Calculated properties

Task: estimate the r2SCAN result for rhombohedral InZnFe₆N₂ [R-3m].
Answer: net magnetic moment μ 0.03 Bohr magnetons per atom

Q: What does r2SCAN+rVV10 give for orthorhombic MnO₂H [Pnma]?
A: The crystal density is 4.23 g/cm^3, the decomposition energy (negative if stable) is 6 meV per atom and the E_coh per atom is 4.62 eV atom⁻¹.
In the lab, it shows a density of 4.144 g/cm³ (groutite).

Q: What does HSE06 give for triclinic Mo₂SnPbS₆ [P1]?
A: The calculated bandgap energy is 0.75 eV.

Q: What does r2SCAN give for WN2 [P63/mmc]?
A: The average volume per atom is 9.5 A^3/atom.
Experiment gives WN2 (R-3m) a volume of 13.18 Å³/atom (diffraction).